BaNiSe$_{3}$ (P6$_{3}$/mmc) was studied in LAK, where its density of states within about 0.2 eV of the Fermi energy equals 0.352 states/eV per atom.
AgCu2AsTe4 (I-42m) (+0.8% biaxial strain in the (001) plane) was studied in PBEsol, where its lowest optical-branch frequency at the BZ center (negative for an imaginary mode) equals 36.38 cm^-1.
In the lab, GeTe (Fm-3m) shows a volume of 26.81 Å³/atom (diffraction). alpha-GeTe (R3m) was studied in PET-OMAD-S (machine-learned potential), where its average volume per atom equals 26.1 Å³ per atom.
Within LDA, B2 CoSi (-2.25% biaxial strain in the (001) plane, other dimensions held) is found to have a density of states within about 0.2 eV of the Fermi energy of 0.985 states/eV per atom, a Fermi-surface average of v$_{F}$ of 2.644 10⁵ m/s, a spin polarization ratio near the Fermi energy of -19.34 % and a maximum site-projected spin moment of 0.155 μ_B.
Within r2SCAN+rVV10, BaPbSO$_{6}$ (P312) (remark: doubtful) is found to have a reciprocal of the direction-averaged inverse hole effective mass of 4.341 m0.
Within HSE06, Pb$_{2}$Cd$_{2}$S$_{3}$Se (R$\bar{3}$m) (+3.6% shear strain between [1-100] and [0001]) is found to have a computed minimum direct energy gap of 1.409 eV, a ΔE vs. the undeformed cell of 3.148 meV/atom and a τ of 1.169 GPa.
Within r2SCAN, stannite CuZn$_{2}$InS$_{4}$ (+0.8% uniaxial strain along [110]) is found to have a ΔE vs. the undeformed cell of 0.343 meV/atom and a longitudinal stress in uniaxial tension (+) or compression (−) of 0.673 GPa.
YInSc2Al2N6 (Cm) (+1.5% shear strain between [001] and [010]) was studied in LDA, where its computed E$_{gap}$ equals 0.96 eV.
ZrSnS$_{3}$Se (P3m1) was studied in HSE06, where its computed minimum direct energy gap equals 1.944 eV.
TaHfWMo (F$\bar{4}$3m) was studied in WC, where its density of states within about 0.2 eV of the Fermi energy equals 1.160 states/eV per atom and its Fermi-surface average of v$_{F}$ equals 5.511 10⁵ m/s.
Al2C (P63/mmc) was studied in TM, where its density of states within about 0.2 eV of the Fermi energy equals 0.058 states/eV per atom.
ordered Zn$_{0.25}$Cd$_{0.75}$Se (P$\bar{4}$3m) was studied in PBEsol, where its density ρ equals 5.613 g/cm³, its mean NN distance equals 2.523 Å, its a equals 5.968 Å and its average distance from the Zn site to its 4 nearest neighbors equals 2.460 Å.
Within PBEsol+DMFT, NiV$_{2}$O$_{6}$ (C2/m) is found to have a computed E$_{gap}$ of 2.38 eV.
Within rVV10, Sc4SSeTe4 (Pm, no. 6) is found to have a formation energy per atom of -1.35 eV per atom.
Sr$_{6}$AsN (C2/m) was studied in MS-B86bl, where its density of states within about 0.2 eV of the Fermi energy equals 0.796 states/eV per atom.
Within PET-OMAD-S (machine-learned potential), In$_{2}$SbAlAs$_{4}$ (R3m) is found to have a C$_{44}$ of 18.94 GPa, a VRH Poisson's ratio of 0.387, a polycrystalline P-wave velocity of 3.580 km s⁻¹, a S-wave velocity of the polycrystalline material of 1.538 km s⁻¹ and a Debye temperature (elastic) of 170.6 K.